Simulation summary

Task: estimate the r2SCAN result for tetragonal Co₂B (No. 140).
Answer: cell length a 4.920 angstrom, c lattice constant 4.260 angstrom, calculated density 8.289 g cm⁻³, avg. NN distance rNN 2.116 angstrom, shortest bond length from Co to its first coordination sphere 2.116 angstrom and distance from cobalt to the furthest atom in its first coordination sphere 2.701 angstrom
When Co2B (I4/mcm) is measured, a = 5.006 Å (295 K, powder XRD) and the density is 8100 kg/m³.

Q: What does r2SCAN give for hexagonal MoZrHfN₃ (No. 186)?
A: The cell length a is 3.050 angstrom, the c lattice constant is 16.64 angstrom, the calculated density is 10.10 g cm⁻³ and the avg. NN distance rNN is 2.205 angstrom.

Task: estimate the HSE06 result for cubic Co₄V₄SiGe₃ (No. 215) (under 16 GPa pressure).
Answer: cell length a 5.298 angstrom, calculated density 7.656 g cm⁻³, avg. NN distance rNN 2.285 angstrom, shortest bond length from Ge to its first coordination sphere 2.304 angstrom, distance from germanium to the furthest atom in its first coordination sphere 2.304 angstrom and ΔV/V -6.437 %

Task: estimate the r2SCAN result for orthorhombic ZnAl₂Mo₃V₆ (No. 71).
Answer: cell length a 4.291 angstrom, lattice parameter b 6.117 angstrom, c lattice constant 12.85 angstrom, calculated density 7.018 g cm⁻³ and avg. NN distance rNN 2.621 angstrom

Task: estimate the r2SCAN result for cubic PdTlF₃ (No. 221).
Answer: cell length a 4.273 angstrom, calculated density 7.826 g cm⁻³, avg. NN distance rNN 2.314 angstrom and average nearest-neighbor distance around Tl (CN = 12) 3.022 angstrom
In the lab, PdTlF3 (Pm-3m) shows a = 4.3 Å (perovskite) and a density of 7.67 g/cm³ (perovskite, X-ray).

Q: What does r2SCAN+D3(BJ) give for orthorhombic InSbSe₃ (No. 36)?
A: The cell length a is 3.951 angstrom, the lattice parameter b is 19.79 angstrom, the c lattice constant is 6.823 angstrom, the calculated density is 5.894 g cm⁻³, the avg. NN distance rNN is 2.718 angstrom and the shortest bond length from Se to its first coordination sphere is 2.679 angstrom.
Measurements on InSbSe3 (α, orthorhombic) find a density of 6.07 g/cm³.

Q: What does r2SCAN give for orthorhombic GaZn₂SrGe (No. 44)?
A: The cell length a is 4.216 angstrom, the lattice parameter b is 4.337 angstrom, the c lattice constant is 10.99 angstrom, the calculated density is 5.959 g cm⁻³ and the avg. NN distance rNN is 2.693 angstrom.

Task: estimate the r2SCAN result for cubic PdIrYLa (No. 216).
Answer: cell length a 7.079 angstrom, calculated density 9.855 g cm⁻³ and avg. NN distance rNN 3.065 angstrom

Q: What does r2SCAN give for Heusler VGaFe₂?
A: The cell length a is 5.663 angstrom, the calculated density is 8.498 g cm⁻³, the avg. NN distance rNN is 2.452 angstrom, the shortest bond length from Ga to its first coordination sphere is 2.452 angstrom and the distance from gallium to the furthest atom in its first coordination sphere is 2.452 angstrom.
Experiment gives it a = 5.77 Å.

Task: estimate the r2SCAN result for HfZrZnIn (I4/mmm) (at 15 GPa).
Answer: cell length a 4.165 angstrom, c lattice constant 16.34 angstrom, calculated density 10.54 g cm⁻³, avg. NN distance rNN 2.823 angstrom, shortest bond length from In to its first coordination sphere 2.945 angstrom and distance from indium to the furthest atom in its first coordination sphere 3.069 angstrom

Q: What does HSE06 give for defect chalcopyrite Ga₂MnS₄?
A: The cell length a is 5.511 angstrom, the c lattice constant is 10.28 angstrom, the calculated density is 3.432 g cm⁻³, the avg. NN distance rNN is 2.309 angstrom and the average nearest-neighbor distance around S (CN = 3) is 2.340 angstrom.
Measurements on it find a = 5.46 Å (single crystal, X-ray diffraction). Measurements on Ga2MnS4 (α, C2/c) find a density of 3.6 g/cm³ (X-ray density).

Q: What does r2SCAN give for herzenbergite (SnS) (under 2 GPa pressure)?
A: The cell length a is 11.08 angstrom, the lattice parameter b is 3.945 angstrom, the c lattice constant is 4.375 angstrom, the calculated density is 5.236 g cm⁻³, the avg. NN distance rNN is 2.628 angstrom and the shortest bond length from Sn to its first coordination sphere is 2.628 angstrom.
In the lab, SnS (Pnma) shows a = 11.19, b = 3.98, c = 4.33 Å (295 K, synchrotron powder XRD, on the paper's own axes). In the lab, SnS (herzenbergite, Pnma) at ambient pressure shows a density of 5.2 g/cm³ (from X-ray cell).

Q: What does HSE06 give for monoclinic AlGa₄As₃N₂ (No. 5) (under 4 GPa pressure)?
A: The cell length a is 11.21 angstrom, the lattice parameter b is 5.127 angstrom, the c lattice constant is 8.027 angstrom, the calculated density is 5.587 g cm⁻³, the avg. NN distance rNN is 2.087 angstrom and the shortest bond length from Ga to its first coordination sphere is 1.969 angstrom.

Q: What does PBEsol give for orthorhombic Tl₃H₂Br (No. 71) (under 1.5 GPa pressure) (remark: doubtful)?
A: The cell length a is 3.459 angstrom, the c lattice constant is 12.22 angstrom and the avg. NN distance rNN is 2.478 angstrom.

Task: estimate the r2SCAN result for TiNbMoSi6 (P2).
Answer: cell length a 4.708 angstrom, lattice parameter b 6.504 angstrom, c lattice constant 4.717 angstrom, calculated density 5.366 g cm⁻³, avg. NN distance rNN 2.534 angstrom and interaxial angle β in the conventional cell 119.7 °

Q: What does r2SCAN+D3(BJ) give for orthorhombic SeO₂ (No. 41) (remark: doubtful)?
A: The cell length a is 5.829 angstrom and the c lattice constant is 5.853 angstrom.

Q: What does PBEsol give for InGa3Al4P8 (R3m)?
A: The cell length a is 3.895 angstrom, the c lattice constant is 76.41 angstrom, the calculated density is 3.373 g cm⁻³ and the avg. NN distance rNN is 2.369 angstrom.

Task: estimate the r2SCAN result for tetragonal AlCaLa₂ (No. 123) (remark: doubtful: two programs disagree under PBEsol).
Answer: cell length a 3.699 angstrom and c lattice constant 10.19 angstrom

Q: What does r2SCAN give for orthorhombic IrRuMo₄W₂ (No. 47)?
A: The cell length a is 4.949 angstrom, the lattice parameter b is 4.949 angstrom, the c lattice constant is 5.013 angstrom, the calculated density is 14.13 g cm⁻³ and the avg. NN distance rNN is 2.544 angstrom.

Task: estimate the HSE06 result for Sr5OSe4 (I4/mmm) (at 1 GPa).
Answer: cell length a 4.320 angstrom, c lattice constant 29.88 angstrom, calculated density 4.587 g cm⁻³, avg. NN distance rNN 2.859 angstrom and average distance from the O site to its 6 nearest neighbors 2.892 angstrom

Q: What does PBEsol give for zinc-blende ZnO?
A: The cell length a is 4.550 angstrom, the calculated density is 5.737 g cm⁻³ and the avg. NN distance rNN is 1.970 angstrom.
Experimentally, ZnO (F-43m) has a = 4.463 Å (zinc blende). Experimentally, ZnO (phase not stated) has a density of 5606 kg/m³, or 5.606 g/cm³ (hexagonal).

Q: What does r2SCAN give for trigonal Zn₃Cd₃S₄Se₂ (No. 156)?
A: The cell length a is 4.038 angstrom, the c lattice constant is 19.98 angstrom, the calculated density is 4.826 g cm⁻³ and the avg. NN distance rNN is 2.432 angstrom.

Task: estimate the r2SCAN result for tetragonal Re₃Si₄ (No. 139) (under 8 GPa pressure).
Answer: cell length a 3.028 angstrom, c lattice constant 19.30 angstrom, calculated density 12.59 g cm⁻³, avg. NN distance rNN 2.501 angstrom, shortest bond length from Si to its first coordination sphere 2.455 angstrom and distance from silicon to the furthest atom in its first coordination sphere 3.028 angstrom

Q: What does r2SCAN give for trigonal AlIn₂NSb₂ (No. 156) (under 2 GPa pressure)?
A: The cell length a is 4.114 angstrom, the c lattice constant is 10.28 angstrom, the calculated density is 5.666 g cm⁻³, the avg. NN distance rNN is 2.361 angstrom, the shortest bond length from N to its first coordination sphere is 1.851 angstrom and the distance from nitrogen to the furthest atom in its first coordination sphere is 1.851 angstrom.